Simulation summary

r²SCAN predicts that Nb2Pt (Cmmm) has an enthalpy of formation of -0.5 eV/atom.
r²SCAN gives Sn₂SiSe₄ (Pc) a net magnetic moment μ of 0.0 μB/atom.
optB86b-vdW predicts that GeTaS2 (P63/mmc) has an enthalpy of formation of -0.8 eV/atom.
PBEsol predicts that Sc2Mo2AlC2N (P63/mmc) has an enthalpy of formation of -0.8 eV/atom.
r²SCAN gives orthorhombic KSCN an εs of 6. When it is measured, the static permittivity is 7.9 (298 K, at 2 MHz).
linear response in PBEsol predicts that LiCaAl2Si2 (P63/mmc) has an electron-phonon coupling constant λ of 0.37.
isotropic Eliashberg theory in PBEsol predicts that ZrOsSb (zirconium osmium antimonide) (F-43m) has an isotropic Eliashberg Tc of 5.4 K.
r²SCAN gives TiTcAs₂ (titanium technetium arsenide) (Pmc2₁) a Drude plasma frequency calculated with r2SCAN of 2.66 eV, a 300 K resistivity of 8-nm-wide square nanowires calculated with the r²SCAN functional of 113.0 μΩ cm, a ρph(77 K) from Ziman's formula with r2SCAN of 18.52 μΩ cm, a temperature coefficient of the phonon-limited resistivity at 300 K in r2SCAN of 0.363 % per K, a τ_Drude (300 K, r2SCAN) of 6.2 fs and a resistivity anisotropy ρ_max/ρ_min of 1.47.
PBEsol predicts that MoBeB (molybdenum beryllium boride) (P-6m2) has an Allen–Dynes logarithmic average frequency of 32.8 meV and a product λ⟨ω²⟩ of EPC constant and mean square phonon frequency of 542 meV².
rev-vdW-DF2 predicts that CsBiF₄ (cesium bismuth fluoride) (P2₁) has an enthalpy of formation of -2.7 eV/atom.
HSE06 gives RbBiCl2F2 (Cmcm) a computed electronic band gap of 5.0 eV.
r²SCAN gives Ti₄Mg₂C₃O₃ (P-3m1) a density ρ of 4.53 g/cm3, a ΔE vs. competing phases of 27 meV atom⁻¹, a cohesive energy (E_coh) of 6.43 eV/atom and a N(EF) of 0.18 per eV per atom.
HSE06 gives GaTeCl (Pnnm) a computed electronic band gap of 2.9 eV.
PBE0 gives CaMgTi₂O₆ (calcium magnesium titanium oxide) (R3) an average volume per atom of 11 A^3/atom.
r2SCAN+D4 gives AlGeTe (R-3m) a minimum VB1–VB2 splitting over states near the VBM of 0.38 eV, a mh* along the lightest direction of 0.15 m0, a highest hole effective mass in any crystal direction of 1.11 m0, a splitting between the top two valence bands at the VBM of 0.48 eV, an average effective mass of the heavier carrier of 0.36 m0 and a contrast between electron and hole directions of 64.3.
r²SCAN gives K₃TeF (Pm-3m) an enthalpy of formation of -1.9 eV/atom.
vdW-DF-cx gives AuCl (gold chloride) (Cmme) a density ρ of 7.71 g/cm3. When AuCl (orthorhombic) is measured, the density is 7.6 g/cm³ (298 K).
r2SCAN, from the optical spectrum gives Cr₂YSi₂C (P4/mmm) a free-carrier plasma energy of 2.58 eV.
at 2090 nm, r2SCAN carried to HSE06's gap by Miller's rule predicts that GaNaTeSe (Cc) (wavelength: 2090) has a max. d_eff (phase-matched, λ = 2090 nm) of 22.77 pm/V, a phase-matched second-harmonic figure of merit d_eff²/n³ at a fundamental wavelength of 2090 nm of 38.505 pm²/V², a Kurtz–Perry effective NLO coefficient dKP at a fundamental wavelength of 2090 nm of 19.37 pm/V and a maximum SHG coefficient d for parallel pump and harmonic polarizations at 2090 nm of 35.22 pm/V.
HSE06+D3 predicts that chalcopyrite GaCuS₂ (I-42d) has a computed electronic band gap of 2.3 eV. In the lab, it shows a band gap of 2.4 eV.
r²SCAN predicts that LiPdH (P4/mmm) has an average volume per atom of 10 A^3/atom.
r²SCAN predicts that CdZn(SeCN)4 (I-4) has a net magnetic moment μ of 0.0 μB/atom.
r2SCAN+rVV10 predicts that the Pt-Hg-In compound Pt₆HgIn₅ (P-62m) has a max. eigenvalue of the ωp tensor of 6.53 eV and a range of the plasma energy ħω_p over all directions (highest minus lowest) of 0.82 eV.
Boltzmann equation in PET-MAD, on a structure that the potential relaxed and DFT didn't predicts that In₂Se₃ (indium selenide) (Cmc2₁) (temperature: 300) has a mean lattice thermal conductivity κL at 300 K (BTE, machine learning potential) of 2.30 W/m·K, a largest principal value of the lattice thermal conductivity tensor at 300 K (machine learning interatomic potential, phonon BTE) of 2.89 W/m·K, a phonon thermal conductivity κph in the direction where it is lowest, from the Boltzmann equation with an ML potential at 300 K of 1.65 W/m·K, a κph anisotropy ratio (max/min, 300 K, MLFF + BTE) of 1.75, an average isotopically pure lattice thermal conductivity at 300 K (BTE, machine-learning potential) of 2.32 W/m·K and an average phonon broadening relative to mode frequency at 300 K from the BTE with a machine-learning force field of 1.6 %. As measured, In2Se3 (α1, hexagonal) has a thermal conductivity of 1.05 W/(m K) (300 K, lattice part).
r²SCAN predicts that Na₃Li₂ReO₆ (sodium lithium rhenium oxide) (C2/m) has an average volume per atom of 10 A^3/atom.
G0W0 from r2SCAN (with r2SCAN's spin-orbit coupling added) predicts that SrP (strontium phosphide) (P-62m) has a computed direct bandgap Eg,dir (G0W0 with SOC) of 2.14 eV and a computed Eg,dir − Eg (G0W0+SOC) of 0.61 eV.
r2SCAN+rVV10 gives Cu3PSe4 (Pmn21) an average volume per atom of 20 A^3/atom. In experiments on it, the volume is 20.45 Å³/atom (diffraction).
HSE06+D3 gives K2Pb2Ge2O7 (P-3) an average volume per atom of 17 A^3/atom.
r2SCAN+U predicts that Bi2NiTiO6 (R3) has an average volume per atom of 12 A^3/atom.
r²SCAN predicts that AsPSe₃ (P3) has an average volume per atom of 25 A^3/atom.
DD-r2SCANH with spin-orbit coupling predicts that NaNbS₃ (sodium niobium sulfide) (R3c) has a computed electronic band gap of 1.5 eV.
r²SCAN predicts that CuMg2TaO5 (P31m) has a net magnetic moment μ of 0.0 μB/atom.